First-principles data

rhombohedral HfMoC₂ [R3̄m] was studied in PBE, where its density of electronic states g(E) within roughly 0.2 eV on either side of the Fermi level equals 0.321 states/eV per atom and its avg. Fermi velocity vF equals 5.054 10⁵ m/s.
Hg2PbP2 [Cmcm] was studied in PBE (remark: doubtful), where its density of electronic states g(E) within roughly 0.2 eV on either side of the Fermi level equals 0.289 states/eV per atom.
Within WC, cubic ZnTiAg₂ [Fm3̄m] (on the lattice of ZnTiPt2) is found to have a density of electronic states g(E) within roughly 0.2 eV on either side of the Fermi level of 0.452 states/eV per atom and an avg. Fermi velocity vF of 4.367 10⁵ m/s.
MnCoPtNi [Pmm2] was studied in TPSS, where its density of electronic states g(E) within roughly 0.2 eV on either side of the Fermi level equals 0.859 states/eV per atom, its avg. Fermi velocity vF equals 2.859 10⁵ m/s, its electron spin polarization in an energy window around EF equals -26.40 % and its largest atomic spin magnetic moment equals 3.304 Bohr magnetons.
rhombohedral Zr₃Te₄ [R3̄m] was studied in LDA (VWN), where its density of electronic states g(E) within roughly 0.2 eV on either side of the Fermi level equals 0.762 states/eV per atom.
Within PBEsol+U, tetragonal Cd₂STe [P4/mmm] is found to have a density of electronic states g(E) within roughly 0.2 eV on either side of the Fermi level of 0.222 states/eV per atom and an avg. Fermi velocity vF of 5.493 10⁵ m/s.
Within PBEsol, trigonal AgAuO₂ [P3̄m1] is found to have a density of electronic states g(E) within roughly 0.2 eV on either side of the Fermi level of 0.594 states/eV per atom and an avg. Fermi velocity vF of 2.686 10⁵ m/s.
Within r²SCAN, TiTaC2 [Pmmn] (+0.8% uniaxial strain along [100]) is found to have a density of electronic states g(E) within roughly 0.2 eV on either side of the Fermi level of 0.285 states/eV per atom, an elastic strain energy of 1.156 meV atom⁻¹ and a stress along the uniaxial loading direction (positive for tension) of 4.247 GPa.
orthorhombic ZnSiPSb [Pmm2] was studied in PBE, where its density of electronic states g(E) within roughly 0.2 eV on either side of the Fermi level equals 0.158 states/eV per atom and its avg. Fermi velocity vF equals 3.103 10⁵ m/s.
Within PBEsol, Re2N3F3 [C2] (+1.5% uniaxial strain along [001]) (remark: doubtful) is found to have a density of electronic states g(E) within roughly 0.2 eV on either side of the Fermi level of 0.126 states/eV per atom.
Within PBEsol, CaF2-type nickel disilicide is found to have a density of electronic states g(E) within roughly 0.2 eV on either side of the Fermi level of 0.298 states/eV per atom and an avg. Fermi velocity vF of 6.585 10⁵ m/s.
Within RPBE, trigonal Ag₂InSn [P3m1] (+2% biaxial strain in the (0001) plane) (remark: doubtful) is found to have a density of electronic states g(E) within roughly 0.2 eV on either side of the Fermi level of 0.339 states/eV per atom.
Within PBE, cubic lead [Im3̄m] is found to have a density of electronic states g(E) within roughly 0.2 eV on either side of the Fermi level of 0.604 states/eV per atom, an avg. Fermi velocity vF of 12.78 10⁵ m/s, a direction-averaged ωp of 9.232 eV and a direction-averaged ρλ of 7.843 10⁻¹⁶ Ω m². As measured, Pb (Fm-3m) has a plasma energy of 7.36 eV (from a Drude fit to permittivity).
orthorhombic gold dioxide [Cmcm] (+3% biaxial strain in the (001) plane) was studied in PBE+D3(BJ), where its density of electronic states g(E) within roughly 0.2 eV on either side of the Fermi level equals 0.771 states/eV per atom, its elastic strain energy equals 13.01 meV atom⁻¹ and its average in-plane stress (tensile positive) equals 5.137 GPa.
Within PBE+SOC, AgNiAsBr [R3m] (at 4.5 GPa) is found to have a density of electronic states g(E) within roughly 0.2 eV on either side of the Fermi level of 0.616 states/eV per atom and an avg. Fermi velocity vF of 3.435 10⁵ m/s.
KCo2SbAs [I4mm] (-1.5% uniaxial strain along [001]) was studied in PBEsol, where its density of electronic states g(E) within roughly 0.2 eV on either side of the Fermi level equals 0.446 states/eV per atom, its elastic strain energy equals 0.583 meV atom⁻¹ and its stress along the uniaxial loading direction (positive for tension) equals -0.548 GPa.
monoclinic Nb₃PtSi₄ [Pm] was studied in PBEsol, where its density of electronic states g(E) within roughly 0.2 eV on either side of the Fermi level equals 0.483 states/eV per atom.
Within r²SCAN, tetragonal niobium dioxide [I4₁/amd] (+3% biaxial strain in the (001) plane) is found to have a density of electronic states g(E) within roughly 0.2 eV on either side of the Fermi level of 0.297 states/eV per atom.
monoclinic Pd₂Ni₂GeSi₃ [Pm] (+3% biaxial strain in the (001) plane, other dimensions held) was studied in PBEsol, where its density of electronic states g(E) within roughly 0.2 eV on either side of the Fermi level equals 0.300 states/eV per atom, its elastic strain energy equals 25.97 meV atom⁻¹ and its average in-plane stress (tensile positive) equals 9.586 GPa.
rhombohedral Hg₂BiCl [R3m] was studied in LDA (remark: doubtful: it relaxed to a cell whose proportions differ from the given one's by over 8%), where its density of electronic states g(E) within roughly 0.2 eV on either side of the Fermi level equals 0.339 states/eV per atom and its avg. Fermi velocity vF equals 4.514 10⁵ m/s.
CsCl-type TiRu (at 1.5 GPa) was studied in PBE, where its density of electronic states g(E) within roughly 0.2 eV on either side of the Fermi level equals 0.271 states/eV per atom, its avg. Fermi velocity vF equals 6.388 10⁵ m/s, its direction-averaged ωp equals 4.762 eV and its direction-averaged ρλ equals 15.35 10⁻¹⁶ Ω m².
trigonal AgInAu₂Sn [P3m1] was studied in PBE, where its density of electronic states g(E) within roughly 0.2 eV on either side of the Fermi level equals 0.350 states/eV per atom.
hexagonal MoZrN₂ [P6₃/mmc] was studied in PBEsol, where its density of electronic states g(E) within roughly 0.2 eV on either side of the Fermi level equals 0.268 states/eV per atom.
monoclinic Pt₂PdNiSi₄ [Pm] (at 16 GPa) was studied in LDA, where its density of electronic states g(E) within roughly 0.2 eV on either side of the Fermi level equals 0.252 states/eV per atom.
Within RPBE, hexagonal tungsten carbide [P6₃mc] is found to have a density of electronic states g(E) within roughly 0.2 eV on either side of the Fermi level of 0.233 states/eV per atom.
Within PBEsol, orthorhombic SnGe [Fmmm] is found to have a density of electronic states g(E) within roughly 0.2 eV on either side of the Fermi level of 0.377 states/eV per atom and an avg. Fermi velocity vF of 9.182 10⁵ m/s.
Within LDA, orthorhombic AuPb₂Sn₂ [Aea2] is found to have a density of electronic states g(E) within roughly 0.2 eV on either side of the Fermi level of 0.497 states/eV per atom.
C40 tantalum disilicide [P6₄22] was studied in PBEsol, where its density of electronic states g(E) within roughly 0.2 eV on either side of the Fermi level equals 0.366 states/eV per atom.
Within LDA (VWN), YNbSe2Te2 [P-6m2] is found to have a density of electronic states g(E) within roughly 0.2 eV on either side of the Fermi level of 0.978 states/eV per atom.
Within PBEsol, tetragonal Pt₃Ni₃Sn₂ [P4̄m2] (-1.6% uniaxial strain along [110]) (remark: doubtful) is found to have a density of electronic states g(E) within roughly 0.2 eV on either side of the Fermi level of 0.388 states/eV per atom.
Within PBE, rock-salt scandium nitride (-3% biaxial strain in the (001) plane, other dimensions held) is found to have a density of electronic states g(E) within roughly 0.2 eV on either side of the Fermi level of 0.030 states/eV per atom, an elastic strain energy of 35.54 meV atom⁻¹ and an average in-plane stress (tensile positive) of -17.99 GPa.
Within PW91, MnCoPd3Ni3 [P-4m2] (-1.5% biaxial strain in the (100) plane) is found to have a density of electronic states g(E) within roughly 0.2 eV on either side of the Fermi level of 1.048 states/eV per atom, an electron spin polarization in an energy window around EF of -61.14 % and a largest atomic spin magnetic moment of 3.466 Bohr magnetons.